When trigonal GaAl2As2P [#156] is calculated with LDA, the elastic Debye temperature is 407.4 K.
We ran PBEsol on α-PbO2-type SnO2 and found that its elastic Debye temperature is 497.2 K. As measured, SnO2 (P42/mnm) has a Debye temperature of 570 K.
We ran LAK on Hf [Fm-3m] and found that its elastic Debye temperature is 247.2 K. Experimentally, Hf (P63/mmc) has a Debye temperature of 252 K (compiled low-temperature limit).
We ran WC on tetragonal PbCuPF [#123] and found that its elastic Debye temperature is 262.8 K.
When AgAlCl4 [P-42c] is calculated with PBE, the elastic Debye temperature is 94.44 K.
We ran PBE on tetragonal LaSc2S4Br [#123] and found that its elastic Debye temperature is 242.7 K.
We ran r2SCAN on β-Sn3N4 [#176] and found that its elastic Debye temperature is 335.7 K.
When orthorhombic Cd3Hg3Zn2Se8 [#35] is calculated with r2SCAN, the elastic Debye temperature is 182.1 K.
When Ru [Fm-3m] is calculated with EAM (force field), the elastic Debye temperature is 573.6 K. In experiments on Ru (A3, P63/mmc), the Debye temperature is 580 K.
When rhombohedral ScInAl2Se6 [#146] is calculated with PBEsol, the elastic Debye temperature is 288.5 K.
We ran PBEsol on NaAuO [Cmme] and found that its elastic Debye temperature is 122.7 K.
When monoclinic In4BAs2Sb3 [#8] is calculated with PET-OMat-S+D3(BJ) (machine-learned potential), the elastic Debye temperature is 227.9 K.
We ran MACE-MPA-0 (machine-learned potential) on orthorhombic GaAl2BN4 [#25] and found that its elastic Debye temperature is 828.3 K.
When AlB2-type VB2 [#191] is calculated with r2SCAN, the elastic Debye temperature is 1160 K. Experiment gives it a Debye temperature of 810 K (calorimetric, low temperature, acoustic modes only convention, low-temperature heat capacity).
We ran SevenNet-l3i5 (machine-learned potential) on orthorhombic Al3BSb2As2 [#25] and found that its elastic Debye temperature is 283.6 K.
We ran PBEsol on trigonal MgCdZnSe3 [#156] and found that its elastic Debye temperature is 220.4 K.
When gamma-Ni is calculated with LDA, the elastic Debye temperature is 526.0 K. Experimentally, Ni (Fm-3m) has a Debye temperature of 472 K (resistivity).
When orthorhombic Cd3S2Se [#44] is calculated with PBEsol, the elastic Debye temperature is 205.3 K.
When tetragonal TaSi2 [#139] is calculated with PBEsol, the elastic Debye temperature is 545.0 K. Experiment gives TaSi2 (P6222) a Debye temperature of 552 K (from elastic constants, resonant ultrasound).
When CdZnSSe [Pmm2] is calculated with r2SCAN, the elastic Debye temperature is 247.3 K.
When SnSi4Ge5 [I-4m2] is calculated with GFN1-xTB (tight binding), the elastic Debye temperature is 330.9 K.
When cubic WO3 is calculated with MACE-MPA-0 (machine-learned potential), the elastic Debye temperature is 559.1 K. In the lab, WO3 (phase not stated) shows a Debye temperature of 380 K (1 to 55 K, calorimetric, heat capacity).
We ran MACE-MPA-0 (machine-learned potential) on In3GaAs3Sb [Amm2] and found that its elastic Debye temperature is 209.4 K.
We ran PBEsol on tetragonal NbVC2 [#123] and found that its elastic Debye temperature is 853.1 K.
When trigonal Zn3SSeTe [#156] is calculated with PBEsol, the elastic Debye temperature is 270.2 K.
We ran LDA on Ti [P6/mmm] and found that its elastic Debye temperature is 459.2 K. When Ti (α, A3, P63/mmc) is measured, the Debye temperature is 415 K.
When rhombohedral PbZnTe2 [#166] is calculated with PBEsol, the elastic Debye temperature is 172.1 K.
We ran PET-OMAD-S (machine-learned potential) on In7PAs5Sb [R3m] and found that its elastic Debye temperature is 229.5 K.
We ran r2SCAN on orthorhombic Ti2N2O [#36] and found that its elastic Debye temperature is 436.2 K.
We ran PBEsol on trigonal YAlN2 [#156] and found that its elastic Debye temperature is 428.9 K.
When trigonal SiGe [#156] is calculated with LDA, the elastic Debye temperature is 455.7 K.
When fcc La [Fm-3m] is calculated with PET-OMat-S (machine-learned potential), the elastic Debye temperature is 132.2 K. When it is measured, the Debye temperature is 142 K (β, low temperature limit).